Computed values

As measured, AlSb (zincblende, F-43m) has a density of 4.2 g/cm³.
Q: What does PBEsol give for AlSb (aluminum antimonide) in R3̄m (remark: doubtful: the k-mesh, or the interpolation on it, may be too coarse)?
A: The cell length a is 3.223 Å, the lattice constant c is 14.90 Å, the ρ is 5.529 g/cm^3 and the mean nearest-neighbour (NN) spacing is 3.103 Å.

Q: What does PBEsol give for HfTi2ZrO8 in Pmm2?
A: The minimum optical phonon frequency ω_min at the Γ point (imaginary modes negative) is -141.0 cm⁻¹, the direction-averaged optical dielectric constant is 5.424 and the n_avg (long-wavelength limit, mean over directions) is 2.329.

When ZnO (hexagonal) is measured, the band gap is 3.2 eV (300 K, direct).
Task: estimate the RPBE result for ZnO in P42/mnm.
Answer: calculated bandgap energy 0.98 eV

Task: estimate the PBE result for ScVAs₂ (scandium vanadium arsenide) in R3̄m (biaxial ε_∥ = -1.6%, (0001) plane).
Answer: total magnetic moment per atom 0.41 μB/atom

Experiment gives MgO (rocksalt, Fm-3m) a highest zone-centre phonon of 401 cm⁻¹ (powder, IR absorption).
Task: estimate the PBE result for wurtzite MgO (remark: without LO-TO splitting).
Answer: highest Γ-point phonon frequency 522 cm⁻¹

Q: What does r2SCAN give for BaGe2O5 in P-1?
A: The electron band mass is 0.33 m_0.

Q: What does vdW-DF-C09 give for TiWO₄ (titanium tungsten oxide) in I4̄m2?
A: The DOS within ~0.2 eV of E_F is 0.294 states/eV per atom.

Q: What does PBE give for C15 TiCo2 in Fd-3m?
A: The DOS within ~0.2 eV of E_F is 1.341 states/eV per atom.